First-principles data

Ti2RhNiAg2Al2 in P4mm by r2SCAN => V/N 15 Å³/atom
Ga6NP5 in P3m1, -0.5% biaxial strain in the (0001) plane by GFN1-xTB (tight binding) => V/N 21 Å³/atom
Xe in Fm$\bar{3}$m, #225, external pressure of 4 GPa by CHGNet 0.3.0+D3(BJ) (machine-learned potential) => V/N 54 Å³/atom
Zn2SSe in Cmc21 by Stillinger-Weber (force field) => V/N 21 Å³/atom
Sn$_{9}$Si$_{2}$C in P3m1, #156, -2.4% [1$\bar{1}$00] uniaxial strain by PBEsol => V/N 29 Å³/atom
CrV$_{2}$WN$_{4}$ in P$\bar{6}$m2, #187, -1.5% [0001] uniaxial strain by r2SCAN => V/N 9 Å³/atom
Sc$_{6}$Zn$_{4}$CdSi in Cmmm, #65 by PBEsol => V/N 18 Å³/atom
Zr$_{3}$NiGa$_{2}$Al$_{3}$ in P$\bar{6}$2m, #189 by PBEsol => V/N 17 Å³/atom
CuPt-ordered InAs$_{0.5}$Sb$_{0.5}$, external pressure of 6 GPa by r2SCAN => V/N 29 Å³/atom
BaBF$_{5}$ in Pmn2$_{1}$, #31 by r2SCAN => V/N 13 Å³/atom
Sc3FeSn in Pm-3m by BLYP => V/N 23 Å³/atom
Pt3Ag7 in Amm2 by PBEsol => V/N 16 Å³/atom
Y$_{2}$InGaC$_{2}$O$_{2}$ in P3m1, #156 by PBEsol => V/N 14 Å³/atom
Cr$_{4}$Fe in I4/m, #87 by MACE-MPA-0 (machine-learned potential) => V/N 12 Å³/atom
C$_{2}$Cl$_{16}$Si$_{6}$ in P$\bar{1}$, #2, external pressure of 4.5 GPa by rVV10 => V/N 20 Å³/atom
ordered Sn$_{0.6}$Si$_{0.4}$ in R$\bar{3}$m, #166, under biaxial strain of -2% in the (0001) plane by GFN1-xTB (tight binding) => V/N 28 Å³/atom
FePt$_{2}$Zn in Pmmm, #47, parallel spin configuration by optPBE-vdW => V/N 15 Å³/atom
AgHf$_{2}$N$_{3}$ in P$\bar{3}$m1, #164 by PBEsol => V/N 13 Å³/atom
CrVZrN$_{3}$ in P3m1, #156, under biaxial strain of +0.75% in the (0001) plane by PBEsol => V/N 10 Å³/atom
PdNi in Cmcm, #63, magnetic moments reversed on every other (001) plane by r2SCAN => V/N 13 Å³/atom
Ag$_{5}$Cu$_{3}$ in P2/m, #10, under biaxial strain of +0.8% in the (001) plane by PBEsol => V/N 15 Å³/atom
KYS2 in R-3m by r2SCAN => V/N 26 Å³/atom; vs expt.: volume 25.54 Å³/atom (293 K, diffraction)
Sr2HfRuO6 in C2/m, monoclinic, under 10 GPa by r2SCAN => V/N 12 Å³/atom
NiAg$_{2}$In$_{3}$ in P3m1, #156 by PBEsol => V/N 19 Å³/atom